Simulation summary

formula  symmetry  system  functional  V/N [Å3/atom]  experimental value
AlZrZnSn  Pmmm, orthorhombic  -  r2SCAN+D3(BJ)-ATM  18.4  -
rhombohedral BiFeO3  R3c, rhombohedral  -1% equibiaxial strain in (10-10)  r2SCAN+rVV10  12.1  unstrained BiFeO3 (R3c): volume = 12.40 Å³/atom (10 K, diffraction)
CaFeRuGe2  I-4m2, tetragonal  -  r2SCAN+rVV10  17.2  -
InAlPSb  R3m, rhombohedral  -  DFT-r2SCAN  27.4  -